Simulation summary

Ti2V2Si3Ge (#25) by PET-MAD-S 1.6 (machine-learned potential) -> formation energy -0.36 eV per atom
In4SbAs3 (#215), (001)-plane biaxial strain: +2% by HSEsol (remark: doubtful: the step to a band edge, which was taken from another method's bands, may not hold here) -> calculated band gap 0.00 eV
AgLi3Se2 (#166) by LAK -> electron effective mass 0.49 electron masses
Zn2SeTe (#156) by PBEsol -> lowest optical phonon at the zone centre (negative if imaginary) 41.43 cm⁻¹
In3GaP4 (P-4m2), +1.6% biaxial strain in the (001) plane, other dimensions held by PBE (remark: without LO-TO splitting) -> highest zone-center phonon 320 cm⁻¹
CoCu3 (#166) by PBEsol -> volume 11.1 Å³ per atom
paraelectric LiNbO3 (R-3c), +1.5% biaxial strain in the (0001) plane by PBE -> energy relative to the unstrained cell 3.582 meV/atom, mean in-plane stress, positive in tension 3.763 GPa
MgCdCl4, 2D sheet by PBEsol -> ionization energy 7.92 eV
Ti4In2BO (#164) by MACE-MPA-0 (machine-learned potential) -> formation energy -0.89 eV per atom
cupric oxide (CuO) (#186) by r2SCAN (remark: doubtful: it includes the strain energy of another functional's geometry) -> energy relative to the P4/nmm structure 13.74 meV/atom
Ta3SbO10 (#6), +2.25% strain applied along the [010] axis by HSE06@PBE -> calculated smallest direct gap 2.724 eV
RbBiS2 (#166) by PBE -> density 5.047 g/cm³, mean distance to the nearest neighbour 2.998 Å, lattice constant a 4.195 Å, lattice constant c 23.22 Å, mean distance from the S site to its 3 nearest neighbours 2.882 Å
NaBiZrTiO6 (Cm) by r2SCAN -> formation energy -2.66 eV per atom
Ge5SiN8 (Pm) by HSE06@PBE -> calculated band gap 3.73 eV
ScInN2 (#123) by GW (G0W0@PBE) -> calculated band gap 1.23 eV
Janus SnSSe (P3m1), -1% biaxial strain in the (0001) plane by PBE+D3(BJ) -> calculated band gap 0.75 eV; vs expt.: SnSSe (alloy, P-3m1): band gap = 1.59 eV (nanostructure, diffuse reflectance)
Hf2VCN2 (Immm) by PET-MAD-S 1.6 (machine-learned potential) -> volume 11.0 Å³ per atom
γ′-Fe4C, nonmagnetic calculation by r2SCAN (remark: doubtful: it includes the strain energy of another functional's geometry) -> energy relative to the ferromagnetic start 829.2 meV per Fe atom
monoclinic aluminum niobate, -2.4% strain applied along the [100] axis by PBEsol -> volume 11.6 Å³ per atom
GeSc2TiO6 (#146), +2% (0001) biaxial strain, out-of-plane dimension fixed by LDA -> electron effective mass 2.46 electron masses
GeSb2S2Te2, 2D sheet, in-plane εxx = εyy = +1.6% by r2SCAN -> calculated band gap 0.83 eV
half-Heusler YNiBi, (001)-plane biaxial strain: +1.5% by PBEsol -> density 8.870 g/cm³, mean distance to the nearest neighbour 2.789 Å, shortest distance from Y to its first shell of neighbours 2.789 Å, longest distance from Y to its first shell of neighbours 2.789 Å, strain normal to the (001) plane -0.664 %
HfTi3N2 (#38), (010)-plane biaxial strain: -0.5% by PBE -> density of states within about 0.2 eV of the Fermi level 0.464 states/eV per atom
Pb2HfTiO6 (#123) by revPBE (remark: doubtful: it includes the strain energy of another functional's geometry) -> formation energy -2.33 eV per atom
cesium strontium bromide (CsSrBr3) (#62) by PBEsol -> electron effective mass 0.34 electron masses
Sn2Ge5Se7 (#12), -2% strain applied along the [001] axis by SevenNet-l3i5 (machine-learned potential) -> volume 24.2 Å³ per atom
tin selenide (SnSe), 2D sheet, in-plane εxx = εyy = -1% by PBEsol -> hole mass (harmonic mean over directions) 0.114 m_e
CoAuTl2Al2 (#166) by PBE -> density of states within about 0.2 eV of the Fermi level 0.567 states/eV per atom
t-zirconia, -1% strain applied along the [110] axis by PBEsol -> energy relative to the unstrained cell 1.592 meV/atom, uniaxial stress, positive in tension -4.296 GPa
iron platinum (FePt) (#44), [100]–[010] shear strain: +5.4% by PBEsol -> magnetic moment 1.58 μB per atom; vs expt.: unstrained FePt (P4/mmm): saturation moment per atom = 1.7 μB (magnetization)
TiMo3 (Cmmm) by PBE -> lowest optical phonon at the zone centre (negative if imaginary) 107.4 cm⁻¹
tantalum disilicide (TaSi2) (#70) by PET-MAD-S 1.6 (machine-learned potential) -> lowest optical phonon at the zone centre (negative if imaginary) 114.2 cm⁻¹